Simulation summary

## rhombohedral Ca6SrBa12 (R-3)
DFT (r2SCAN) results
volume: 58.3 A^3/atom

## BaCuMg2S4 (Cmcm)
DFT (r2SCAN) results
volume: 20.7 A^3/atom

## monoclinic GaCs6Sb3 (P21/m)
r²SCAN+rVV10 results
volume: 43.3 A^3/atom
measured: volume = 44.01 Å³/atom (diffraction)

## Ti2MnCoIr2Al2 (P-4m2)
DFT (r2SCAN) results
volume: 13.9 A^3/atom

## Pd3CuSb (P21/m)
DFT (r2SCAN) results
volume: 15.5 A^3/atom

## orthorhombic RuSc3 (Cmcm)
DFT (r2SCAN) results
volume: 21.0 A^3/atom

## trigonal VNb3C2As2 (P3m1)
DFT (r2SCAN) results
volume: 13.7 A^3/atom

## hexagonal PtTi6Sb2 (P-62m)
DFT (r2SCAN) results
volume: 18.1 A^3/atom

## monoclinic MnNiIO6 (C2/c)
r²SCAN+U results
volume: 10.7 A^3/atom

## monoclinic C4H7NO4 (aminosuccinic acid) (P21)
r²SCAN+rVV10 results
volume: 7.9 A^3/atom
measured: volume = 8.42 Å³/atom (diffraction)

## orthorhombic RhZnKF6 (Imma)
DFT (r2SCAN) results
volume: 15.3 A^3/atom

## monoclinic C10H6F4O4 (P21/c)
r²SCAN+rVV10 results
volume: 9.8 A^3/atom
measured: volume = 10.75 Å³/atom (296 K, diffraction)

## monoclinic Ba3Ge4P6 (P21/m)
r²SCAN+rVV10 results
volume: 25.2 A^3/atom

## rhombohedral RuTi3Zr2 (R-3m)
DFT (r2SCAN) results
volume: 18.2 A^3/atom

## triclinic TiMnRbS3 (P-1)
DFT (r2SCAN) results
volume: 22.7 A^3/atom

## triclinic C13H16Cl3NO7 (P-1)
r²SCAN+rVV10 results
volume: 10.0 A^3/atom

## monoclinic Ag3SbSe3 (P21/c)
DFT (r2SCAN) results
volume: 24.6 A^3/atom

## trigonal IrCa2C2 (P-3m1)
DFT (r2SCAN) results
volume: 18.4 A^3/atom

## AgTeF5 (Pnma)
r²SCAN+rVV10 results
volume: 14.2 A^3/atom

## rhombohedral TiCe3Li3S8 (R-3m)
DFT (r2SCAN) results
volume: 22.5 A^3/atom

## PuPt4Au (F-43m)
DFT (r2SCAN) results
volume: 17.9 A^3/atom

## hexagonal In3PdRh2Y3 (P-62m)
DFT (r2SCAN) results
volume: 21.3 A^3/atom

## monoclinic C6H14ClNO5 (P21)
r²SCAN+rVV10 results
volume: 8.3 A^3/atom
measured: volume = 8.72 Å³/atom (295 K, diffraction)

## tetragonal Ir9RuW2 (P4/mmm)
DFT (r2SCAN) results
volume: 14.3 A^3/atom

## monoclinic C10H7F3N2O2 (P21)
r²SCAN+rVV10 results
volume: 10.7 A^3/atom
measured: volume = 11.67 Å³/atom (293 K, diffraction)

## trigonal InPbLiCl6 (P-31c)
r²SCAN+rVV10 results
volume: 25.3 A^3/atom

## orthorhombic Zn8NiCo2 (Immm)
DFT (r2SCAN) results
volume: 13.1 A^3/atom

## tetragonal IrRu2Zr3 (P4/mmm)
DFT (r2SCAN) results
volume: 17.5 A^3/atom

## triclinic Yb2SiO7C (P-1)
DFT (r2SCAN) results
volume: 11.1 A^3/atom

## tetragonal Co2SmB2 (I4/mmm)
DFT (r2SCAN) results
volume: 12.3 A^3/atom

## orthorhombic ReCeB4 (Pbam)
DFT (r2SCAN) results
volume: 10.7 A^3/atom
measured: volume = 10.56 Å³/atom (diffraction)

## cubic OsMnTl2O6 (Fm-3m)
r²SCAN+U results
volume: 13.3 A^3/atom